rhombohedral LaNiO3: calculated and measured properties

Lattice constant c: calculated: PBE 13.11 Å; PBEsol 12.94 Å; r2SCAN 13.08 Å; PBE+U 13.14 Å | measured: 13.157 Å (rhombohedral perovskite)
Lattice constant a: calculated: PBEsol 5.412 Å; r2SCAN 5.43 Å; PBE+U 5.564 Å; PBE 5.508 Å | measured: 5.452 Å (295 K, X-ray powder diffraction); 3.84 Å (pseudocubic perovskite, pseudocubic cell, approximate); 5.457 Å (rhombohedral perovskite)
Curie-Weiss temperature: calculated: r2SCAN 696 K | measured: -5 K (fit with temperature-independent susceptibility); -1780 K (perovskite, metallic, weakly temperature-dependent susceptibility)
Thermal expansion at 300 K: calculated: r2SCAN+U 10.4 10⁻⁶/K | measured: 12.5 10⁻⁶/K (rhombohedral); 12.3 10⁻⁶/K (298 to 1073 K, oxygen-nonstoichiometric (3-δ), may include chemical expansion)
Volume: calculated: r2SCAN 11.26 Å³/atom; r2SCAN+rVV10 11.14 Å³/atom; HSEsol 10.9 Å³/atom; PBEsol 10.94 Å³/atom; PBE 11.48 Å³/atom; AM05 10.96 Å³/atom; SevenNet-0 (machine-learned potential) 11.73 Å³/atom; MACE-MPA-0 (machine-learned potential) 11.88 Å³/atom; r2SCAN+U 11.38 Å³/atom; r2SCAN+SOC 11.12 Å³/atom; revPBE 11.73 Å³/atom; PET-OMat-S (machine-learned potential) 11.73 Å³/atom; HSE06 11 Å³/atom; PBE+U 11.74 Å³/atom | measured: 11.25 Å³/atom (diffraction); 11.30 Å³/atom (diffraction)
Band gap: calculated: r2SCAN+U 0.00 eV; r2SCAN 0.00 eV; TM 0.00 eV; vdW-DF3-opt1 0.00 eV; PBEsol+SOC 0.00 eV; r2SCAN+rVV10 0.00 eV; PBE 0.00 eV; TASK 0.00 eV; LDA 0.00 eV; LAK 0.00 eV; PBEsol 0.00 eV; HSE06 0.00 eV; MS0 0.00 eV; r2SCAN+U+rVV10 0.00 eV | measured: 0 eV (a metal, no gap)
Density: calculated: r2SCAN+U 7.16 g/cm³; r2SCAN+U+rVV10 7.24 g/cm³; r2SCAN 7.24 g/cm³; PBE 7.1 g/cm³; r2SCAN+rVV10 7.32 g/cm³; PBEsol 7.457 g/cm³ | measured: 7.219 g/cm³ (rhombohedral)
Debye temperature: calculated: r2SCAN+U 482 K | measured: 465 K (rhombohedral perovskite, single crystal, calorimetric, specific heat)
Bulk modulus: calculated: r2SCAN+U 174 GPa; PBEsol 190 GPa; r2SCAN 186 GPa | measured: 188 GPa (powder, room-temperature measurement)